DFT results

Q: What does HSE06 hybrid DFT give for hexagonal KAs₄O₆Br in P6/mmm?
A: The cell volume per atom is 18 Å³/atom.
In experiments on KAs4O6Br (P6/mmm), the volume is 17.91 Å³/atom (diffraction).

Task: estimate the Stillinger-Weber (force field) result for rhombohedral CdHgSTe in R3m ((101̄0)-plane biaxial strain: -3.6%, cell clamped out of plane).
Answer: ΔE vs. the undeformed cell 28.74 meV atom⁻¹ and avg. in-plane stress (+ = tension) -4.763 GPa

Task: estimate the PET-OMat-S+D3(BJ) (machine-learned potential) result for monoclinic MgV₂Cl₆ in C2/m (remark: not the ground state; without LO-TO splitting).
Answer: maximum zone-center phonon frequency (no LO-TO splitting) 327 1/cm

Task: estimate the MEAM (force field) result for cubic triiron aluminide (Fe₃Al) in Fm3̄m (biaxially strained by +1% in the (001) plane).
Answer: ΔE vs. the undeformed cell 1.685 meV atom⁻¹ and avg. in-plane stress (+ = tension) 2.274 GPa

Task: estimate the PET-OMAD-S (machine-learned potential) result for rhombohedral Rb₂LuGaBr₆ in R3̄ (remark: doubtful: the cell is unstable against strain in DFT).
Answer: elastic stiffness constant C44 8.68 GPa, Voigt-Reuss-Hill Poisson ratio ν_VRH 0.329, vL (polycrystal) 2.505 km/s, polycrystalline shear wave velocity 1.264 km/s and Debye temperature from elastic constants 130.0 K

Q: What does GGA-PBEsol give for monoclinic Zn₂Sn₂S₃Se in Cm (remark: without LO-TO splitting)?
A: The maximum zone-center phonon frequency (no LO-TO splitting) is 309 1/cm.

Q: What does HSE06 hybrid DFT give for monoclinic K₂Na₂Cu₄TeSe₃ in Cm?
A: The calculated density is 4.378 g/cc, the mean NN distance is 2.704 Å, the a-axis lattice constant is 19.48 Å, the b is 4.245 Å, the c lattice constant is 7.355 Å and the angle β between the conventional lattice vectors a and c is 112.1 °.

Task: estimate the r2SCAN meta-GGA result for rhombohedral CdB₂PbO₆ in R3̄ (biaxially strained by +1.2% in the (101̄0) plane).
Answer: c lattice constant 16.28 Å, calculated density 6.335 g/cc, mean NN distance 1.550 Å, shortest B–neighbor distance in the first coordination shell 1.377 Å, distance from boron to the furthest atom in its first coordination sphere 1.379 Å and ε⊥ (normal to the (101̄0) plane) -1.007 %

Q: What does GGA-PBEsol give for tetragonal In₂PSb in I4̄2d (remark: without LO-TO splitting)?
A: The maximum zone-center phonon frequency (no LO-TO splitting) is 307 1/cm.

Task: estimate the HSE06 hybrid DFT result for monoclinic CdZn₃Se₂Te₂ in Cm (biaxially strained by +3.6% in the (001) plane).
Answer: calculated energy band gap 1.3 eV

Q: What does DFT-LDA give for cubic TaRu₂Ge in Fm3̄m?
A: The density of states within about 0.2 eV of the Fermi energy is 1.376 states/eV per atom and the Fermi velocity averaged over the Fermi surface is 2.015 10⁵ m/s.

Q: What does GAM give for rock salt barium selenide?
A: The εs is 15.
When it is measured, the static permittivity is 10.7.

Task: estimate the WC result for hexagonal LiTaSe₂ in P6̄m2.
Answer: formation energy per atom -1.0 eV atom⁻¹

Task: estimate the PBEsol0 result for SrFe2O6 in P-31m (on the lattice of SrRu2O6).
Answer: calculated energy band gap 2.3 eV

Task: estimate the PET-OMat-S+D3(BJ) (machine-learned potential) result for monoclinic RhInBr₆ in C2.
Answer: cell volume per atom 29 Å³/atom

Q: What does GGA-PBEsol give for cubic BaSrWAlO₆ in F4̄3m?
A: The bulk modulus B0 is 184 GPa.

Task: estimate the r²SCAN+D3(BJ)-ATM+SOC result for rhombohedral Sc₃Bi₂AgSe₈ in R3m.
Answer: formation energy per atom -1.2 eV atom⁻¹

Task: estimate the r2SCAN meta-GGA result for RbLi2F3 in I4/mmm.
Answer: effective mass of electrons 0.58 m_e

Task: estimate the HISS+SOC result for MgHg4Se5 in I-4.
Answer: cell volume per atom 28 Å³/atom

Task: estimate the optB88-vdW result for TiGaB in P-6m2 (+1% biaxial strain in the (0001) plane).
Answer: calculated energy band gap 0.0 eV

Q: What does BLYP give for wurtzite gallium phosphide in P6₃mc?
A: The lowest zone-centre optic mode frequency (negative when imaginary) is 81.12 1/cm.

Q: What does OFR2 give for hexagonal Mg₃Pd₂AuGa₃ in P6̄2m?
A: The density of states within about 0.2 eV of the Fermi energy is 0.344 states/eV per atom.

Q: What does AM05 give for rock salt zinc oxide in Fm3̄m (remark: without LO-TO splitting)?
A: The maximum zone-center phonon frequency (no LO-TO splitting) is 237 1/cm.
Measurements on ZnO (P63mc) find a highest zone-centre phonon of 552 cm⁻¹ (the silent B1 mode, at 10 K, by inelastic neutron scattering, on a single crystal).

Q: What does EAM (force field) give for C11b Ti₂Pd (-1.5% [100] uniaxial strain)?
A: The lowest zone-centre optic mode frequency (negative when imaginary) is 181.0 1/cm.